{"formula": "ZrI4", "sg": "P-43m", "case": "-1% biaxial strain in the (001) plane", "xc": "rev-vdW-DF2", "calculated bandgap [eV]": 2.34}
{"formula": "LuGaSn", "sg": "Imma", "case": "at 4.5 GPa", "xc": "WC", "density of states N(E) averaged over approximately EF ± 0.2 eV [states/eV per atom]": 0.444}
{"formula": "ordered SnS₁.₇₅Se₀.₂₅", "sg": "P3m1", "xc": "PET-OMat-S+D3(BJ) (machine-learned potential)", "G_Hill [GPa]": 22.56, "Young's modulus (Voigt–Reuss–Hill average) [GPa]": 56.05, "elastic constant C11 [GPa]": 125.8, "elastic constant C12 [GPa]": 36.07, "elastic constant C13 [GPa]": 10.66, "elastic constant C33 [GPa]": 33.71}
{"formula": "In₅S₅Cl", "sg": "P2₁/m", "xc": "DFT (PBE)", "remark": "doubtful: the k-points may have missed a band edge, or a crossing of bands", "harmonic mean of the directional hole effective masses [mₑ]": 0.895}
{"formula": "ordered ZnCl₁.₅Br₀.₅", "sg": "P3m1", "xc": "r2SCAN+D3(BJ)", "E_form [eV atom⁻¹]": -1.31}
{"formula": "ScInAl2O6", "sg": "P-3m1", "case": "at 3 GPa", "xc": "DFT (PBEsol)", "static relative permittivity": 12.8}
{"formula": "rutile MgF₂", "sg": "P4₂/mnm", "case": "biaxially strained by -3.6% in the (001) plane, cell otherwise fixed", "xc": "GW (G₀W₀@PBE)", "calculated lowest direct bandgap [eV]": 11.91, "lab value": "unstrained MgF2 (P42/mnm): band gap = 12.4 eV (reflectance)"}
{"formula": "Fe₂Co₄InGe", "sg": "R3̄m", "xc": "DFT (PBE)", "mean atomic volume [Å³/atom]": 12.6}
{"formula": "HgZnS2", "sg": "P2", "xc": "r2SCAN meta-GGA", "calculated bandgap [eV]": 0.77}
{"formula": "Pt₅Pd₂NiSi₈", "sg": "Pm", "case": "uniaxially strained by +1.2% along [010]", "xc": "DFT (PBE)", "mean atomic volume [Å³/atom]": 15.0}
{"formula": "NaMnInF6", "sg": "P321", "xc": "r2SCAN meta-GGA", "net magnetic moment μ [μB/atom]": 0.56}
{"formula": "InBPSb", "sg": "R3m", "xc": "PBEsol+D3(BJ)", "harmonic mean of the directional hole effective masses [mₑ]": 0.176}
{"formula": "Co₄HfZrGe₄", "sg": "Cmmm", "xc": "MACE-MPA-0 (machine-learned potential)", "mean atomic volume [Å³/atom]": 14.6}
{"formula": "Cs2AgSbBr6 double perovskite", "sg": "Fm-3m", "xc": "LAK", "harmonic mean of the directional hole effective masses [mₑ]": 0.364}
{"formula": "Al₂O₃", "sg": "Fdd2", "xc": "PET-OMat-S (machine-learned potential)", "compression modulus [GPa]": 193, "lab value": "Al2O3 (sapphire, R-3c): bulk modulus = 252 GPa (298 K)"}
{"formula": "CrTiNbN₃", "sg": "P3̄m1", "xc": "DFT (PBEsol)", "mean atomic volume [Å³/atom]": 9.4}
{"formula": "ordered Cd₀.₂₅Zn₀.₇₅Te", "sg": "Amm2", "xc": "DFT (PBEsol)", "mean atomic volume [Å³/atom]": 29.5}
{"formula": "TaSeS", "case": "2D slab", "xc": "DFT (PBE)", "remark": "doubtful", "WF [eV]": 5.48}
{"formula": "L10 TiGa", "sg": "P4/mmm", "case": "+2.4% biaxial strain in the (001) plane", "xc": "PET-MAD-S 1.6 (machine-learned potential)", "strain energy [meV/atom]": 10.01, "mean in-plane normal stress in the tension-positive convention [GPa]": 4.189}
{"formula": "β-Si₃N₄", "case": "starting from the P63 structure", "xc": "DFT (PBE)", "mean atomic volume [Å³/atom]": 10.6, "lab value": "volume = 10.39 Å³/atom (150 K, diffraction)"}
{"formula": "CuSbF₂Cl₂", "sg": "Pmn2₁", "xc": "SevenNet-l3i5+D3(BJ) (machine-learned potential)", "E_form [eV atom⁻¹]": -1.28}
{"formula": "TaWTi₆C₈", "sg": "P2/m", "xc": "DFT (PBEsol)", "minimum first-shell coordination distance d_min of C [Å]": 2.141, "d_max from C to its first coordination shell [Å]": 2.186}
{"formula": "MoPN₃", "sg": "Amm2", "xc": "TPSS", "remark": "doubtful", "density of states N(E) averaged over approximately EF ± 0.2 eV [states/eV per atom]": 0.150}
{"formula": "NiFe", "sg": "Pm3̄m", "xc": "MACE-MPA-0 (machine-learned potential)", "relative energy vs. the R3̄m polymorph [meV/atom]": 38.19}